DFT results

[MACE-MPA-0 (machine-learned potential)] Fe9Co7 (Pm-3m): mean atomic volume = 11.7 Å³ per atom
[PET-OMAD-S (machine-learned potential)] InGa2P3 (P3m1), -2.4% biaxial strain in the (11-20) plane: mean atomic volume = 21.2 Å³ per atom
[rev-vdW-DF2] 2H-WSe2 (P6_3/mmc), under biaxial strain of -2% in the (0001) plane: mean atomic volume = 20.3 Å³ per atom; vs observed: unstrained WSe2 (P63/mmc): volume = 20.26 Å³/atom (diffraction)
[SevenNet-l3i5 (machine-learned potential)] HfZrN2 (P4/mmm), -0.5% uniaxial strain along [110]: mean atomic volume = 11.9 Å³ per atom
[MACE-MPA-0 (machine-learned potential)] BaTi2HfO6 (R32), under an applied pressure of 6 GPa: mean atomic volume = 11.9 Å³ per atom
[LAK] LaPd3B (Pm-3m), under an applied pressure of 16 GPa: mean atomic volume = 16.1 Å³ per atom; vs observed: LaPd3B (Pm-3m) at ambient pressure: volume = 15.13 Å³/atom (diffraction)
[PET-OMAD-S (machine-learned potential)] In2BAs3 (P3m1): mean atomic volume = 23.2 Å³ per atom
[PBE] fluorite-type AuGa2: mean atomic volume = 19.9 Å³ per atom; vs observed: volume = 18.57 Å³/atom (diffraction)
[PBE+U] EuSmAl2 (Pbcm): mean atomic volume = 26.1 Å³ per atom
[r2SCAN+D3(BJ)] InBNAs (P-6m2): mean atomic volume = 18.3 Å³ per atom
[PBE] In7As3PSb3 (P1): mean atomic volume = 31.9 Å³ per atom
[r2SCAN] double perovskite LiSr2ReO6 (Fm-3m), ε_[111] = +2%, uniaxial: mean atomic volume = 12.2 Å³ per atom
[PET-OMat-S (machine-learned potential)] L12 Au3Ni, under an applied pressure of 8 GPa: mean atomic volume = 15.4 Å³ per atom
[LDA] 1T-PtS2 (P-3m1): mean atomic volume = 16.5 Å³ per atom; vs observed: volume = 18.26 Å³/atom (diffraction)
[PET-MAD-S 1.6 (machine-learned potential)] ordered CdS0.25Se0.25Te0.5 (Pmm2): mean atomic volume = 24.8 Å³ per atom
[PBE] ordered In0.75Al0.25P0.5Sb0.5 (R3m): mean atomic volume = 29.9 Å³ per atom
[r2SCAN+rVV10] Ta2WCo9 (R3m), ε_[11-20] = +1.5%, uniaxial: mean atomic volume = 11.5 Å³ per atom
[Stillinger-Weber (force field)] ordered Cd0.5Zn0.5S (P3m1), under biaxial strain of +1.2% in the (0001) plane: mean atomic volume = 22.5 Å³ per atom
[PET-OMat-S+D3(BJ) (machine-learned potential)] ordered MgSn0.5Si0.5N2 (I-4): mean atomic volume = 12.2 Å³ per atom
[SevenNet-l3i5 (machine-learned potential)] Li2Ni3NbO8 (P63mc), -1.5% biaxial strain in the (0001) plane: mean atomic volume = 10.2 Å³ per atom
[SevenNet-0 (machine-learned potential)] CoP3 (Im-3): mean atomic volume = 14.4 Å³ per atom; vs observed: volume = 14.33 Å³/atom (diffraction)
[MACE-MPA-0 (machine-learned potential)] CoPdSn4 (P4/mmm): mean atomic volume = 21.8 Å³ per atom
[r2SCAN+rVV10] β-Ge3N4: mean atomic volume = 12.3 Å³ per atom
[PBEsol] ordered Mg1.5Cd1.5Sb2 (P-42m), under an applied pressure of 6 GPa: mean atomic volume = 26.1 Å³ per atom